{"formula": "triclinic Cl2 H5 Si2", "sg": "P1", "xc": "r2SCAN+D4", "ΔEf [eV/atom]": -0.4}
{"formula": "tetragonal Cl6 Co1 Ni1 Tl2", "sg": "P4/mmm", "xc": "r2SCAN+U+rVV10", "ΔEf [eV/atom]": -1.1}
{"formula": "cubic Lu1 Mn1 Rh2", "sg": "Fm-3m", "xc": "r²SCAN", "ΔEf [eV/atom]": -0.7}
{"formula": "tetragonal Cs2 F5 Mn1", "sg": "P4/mmm", "xc": "HSE", "ΔEf [eV/atom]": -2.9}
{"formula": "monoclinic Cl7 Mo3", "sg": "C2/m", "xc": "r2SCAN+U+rVV10", "ΔEf [eV/atom]": -1.1}
{"formula": "triclinic Br5 Cu3 Mg1", "sg": "P1", "xc": "r2SCAN+rVV10", "ΔEf [eV/atom]": -0.7}
{"formula": "tetragonal Ag1 Cd1 Te2 Tl1", "sg": "I-4m2", "xc": "r2SCAN+rVV10", "ΔEf [eV/atom]": -0.3}
{"formula": "tetragonal La1 Li1 O2", "sg": "I4_1/amd", "xc": "r²SCAN", "ΔEf [eV/atom]": -2.9}
{"formula": "trigonal F6 Mn1 Pd2", "sg": "P-31m", "xc": "HSE", "ΔEf [eV/atom]": -1.9}
{"formula": "monoclinic ordered Rb0.5K0.5GeCl3", "sg": "Pm", "xc": "r2SCAN+rVV10", "ΔEf [eV/atom]": -1.6}
{"formula": "BaPbBr4", "sg": "C2/c", "xc": "r2SCAN+rVV10", "ΔEf [eV/atom]": -1.8}
{"formula": "hexagonal B1 Ru1", "sg": "P6_3/mmc", "xc": "r²SCAN", "ΔEf [eV/atom]": -0.3}
{"formula": "orthorhombic ordered Zr0.5Ti1.5BeB", "sg": "Pmm2", "xc": "r²SCAN", "ΔEf [eV/atom]": -0.4}
{"formula": "MoReOs2", "sg": "Cmcm", "xc": "r²SCAN", "ΔEf [eV/atom]": 0.0}
{"formula": "monoclinic Ca1 Mn3 O6", "sg": "C2/c", "xc": "r2SCAN+U", "ΔEf [eV/atom]": -2.2}
{"formula": "orthorhombic O2 Sb1", "sg": "Pna2_1", "experimental value": "formation enthalpy -453.6 kJ/mol, or -1.567 eV/atom (298 K, Kubaschewski thermochemical tables)", "xc": "r²SCAN", "ΔEf [eV/atom]": -1.5}
{"formula": "tetragonal Eu1 N1 O2 W1", "sg": "P4/mmm", "xc": "r²SCAN", "ΔEf [eV/atom]": -2.1}
{"formula": "monoclinic Co1 F5 Li2", "sg": "C2/c", "xc": "r2SCAN+U", "ΔEf [eV/atom]": -2.7}
{"formula": "cubic Cr1 Tl1 V1 Zr1", "sg": "F-43m", "xc": "r2SCAN+rVV10", "ΔEf [eV/atom]": 0.0}
{"formula": "monoclinic ordered K0.5Na0.5Si4", "sg": "P2_1/c", "xc": "r2SCAN+rVV10", "ΔEf [eV/atom]": 0.0}
{"formula": "trigonal C6 N6 Ru1 Zn2", "sg": "P-31m", "xc": "r²SCAN", "ΔEf [eV/atom]": 0.1}
{"formula": "tetragonal B2 Mn1 Nb2", "sg": "P4/mbm", "xc": "r²SCAN", "ΔEf [eV/atom]": -0.6}
{"formula": "tetragonal Cd2 Ge1 O4", "sg": "I-42d", "xc": "r²SCAN", "ΔEf [eV/atom]": -1.5}
{"formula": "cubic Cu1 Li2 Sb1", "sg": "F-43m", "xc": "r²SCAN", "ΔEf [eV/atom]": -0.5}
{"formula": "orthorhombic Hf2 Zr1", "sg": "Pmma", "xc": "r²SCAN", "ΔEf [eV/atom]": 0.0}
{"formula": "rhombohedral In3 Ir6 Li7", "sg": "R-3m", "xc": "r²SCAN", "ΔEf [eV/atom]": -0.2}
{"formula": "monoclinic Mn2 O5 Ti1", "sg": "Cc", "xc": "r2SCAN+U", "ΔEf [eV/atom]": -2.5}
{"formula": "hexagonal Al1 Hf1 Pd1", "sg": "P-62c", "xc": "r²SCAN", "ΔEf [eV/atom]": -0.8}
{"formula": "Ba2ThSe6", "sg": "I41/amd", "xc": "r2SCAN+rVV10", "ΔEf [eV/atom]": -1.8}
{"formula": "orthorhombic Lu1 Pt1", "sg": "Pnma", "experimental value": "formation enthalpy -236.8 kJ/mol (298 K, high temperature calorimetry)", "xc": "r²SCAN", "ΔEf [eV/atom]": -1.4}
{"formula": "rhombohedral Cs1 In1 O2", "sg": "R-3m", "xc": "r2SCAN+rVV10", "ΔEf [eV/atom]": -1.7}
{"formula": "monoclinic O5 Os1 P1", "sg": "C2/c", "xc": "r²SCAN", "ΔEf [eV/atom]": -1.7}